Calculated properties

At the DD-r2SCANH with spin-orbit coupling level, BiAlWO6 (P21/c, monoclinic) shows an excess of the least direct gap over the band gap by DD-r2SCANH of 0.09 eV. According to r²SCAN, La7RhTi7NbSb8O48 (P3, trigonal) has a density of 5.57 g/cm³, an energy above competing phases of 49 meV/atom and a cohesive energy of 5.86 eV/atom. At the r2SCAN+rVV10 level, the (21-30) surface of RbScO2 (P63/mmc) shows a surface energy of 0.93 J/m2. According to r²SCAN, InAlN2 (Pna21, orthorhombic) has an energy of formation of -0.85 eV/atom. At the r²SCAN level, AgCd2AlO4 (I-4, tetragonal) shows a shear modulus of 17 GPa and a Young's modulus of 47 GPa. At the r2SCAN+rVV10 level, the (010) surface plane of cesium tin chloride (CsSnCl3) (Pnma, orthorhombic) shows a surface energy of 0.16 J/m2. According to r²SCAN, Bi4Nb10TcTeO36 (P1, triclinic) (remark: the magnetic order is undecided) has a net moment of 0.06 μB/atom. At the r2SCAN+rVV10 level, Li5Al3Se6I2 (I-43m) (remark: with most of the surface rearranged) shows a mean surface energy of the equilibrium shape of 0.52 J/m², a share of the equilibrium shape on its main form of face of 60 %, a flatness of the equilibrium shape of 1, an elongation of the equilibrium shape of 1 and a formation energy of a 5 nm particle of -1.147 eV per atom. At the HSE level, Ba2InAlO5 (I4/mmm, tetragonal) shows an energy of formation of -2.58 eV/atom. According to r²SCAN, Ca2AgO2Cl (R-3m, rhombohedral) has a density of 3.75 g/cm³, an energy above competing phases of 12 meV/atom and a cohesive energy of 4.68 eV/atom. According to r2SCAN+rVV10, NaB3C2N2 (Pm, monoclinic) has a density of 2.02 g/cm³, an energy above competing phases of 26 meV/atom and a cohesive energy of 6.39 eV/atom. At the r²SCAN level, TaCo (Pnma, orthorhombic) shows an energy of formation of -0.14 eV/atom. At the r2SCAN+rVV10 level, RbNaBa5Sc4Sn4 (I4mm) (remark: the magnetic order is undecided) shows a largest atomic moment of 0.42 μB, a magnetisation of 0.00 T, a size of the spin polarisation at Fermi level of 0.00 % and a lead of parallel spins over the best other order of -2 meV per magnetic atom. At the r²SCAN level, a neutral missing oxygen atom in zinc tantalate (ZnTa2O6) (P-31m, trigonal) (μ_O at the O-rich limit) shows a defect formation energy of 6.26 eV. According to r²SCAN, the (11-22) surface plane of LiBaSr2Mg2CuP4 (P3, trigonal) (remark: may be polar) has a surface energy of 0.73 J/m2. At the r2SCAN+rVV10 level, V2Te3 (C2/m, monoclinic) shows a largest atomic moment of 2.31 μB, a magnetisation of 0.38 T, a size of the spin polarisation at Fermi level of 91 % and a lead of parallel spins over the best other order of 13 meV per magnetic atom. According to PBEsol ΔSCF, scaled to measurement, Li4Ca3Si2N6 (C2/c) has an estimated energy of Ce³⁺'s lowest 4f-5d absorption of 1.72 eV. According to r²SCAN, Zr2AlN (Cmcm) has a bulk modulus of 156 GPa. At the HSE level, Tm3Al5O12 (Pm) (remark: 4f levels left out) shows a calculated band gap of 6.83 eV. According to r²SCAN, RbMo3O6 (P21/m, monoclinic) has a bulk modulus of 78 GPa. According to r²SCAN, Ba12Ru3O17 (Immm) has a largest atomic moment of 1.47 μB, a magnetisation of 0.00 T and a size of the spin polarisation at Fermi level of 96 %. According to the study of doping limits (r2SCAN+rVV10, against HSE06's band edges), C4H2BN (R3m) has a p-type doping limit above the valence-band top of -1.40 eV and a n-type doping limit below the conduction-band bottom of 0.54 eV. According to HSE, Sb2SiO5 (C2/c, monoclinic) has a calculated least direct gap of 4.61 eV. According to LDA, the (132) surface plane of Zr5In12Sn3 (I4/m, tetragonal) has a surface energy of 1.06 J/m2.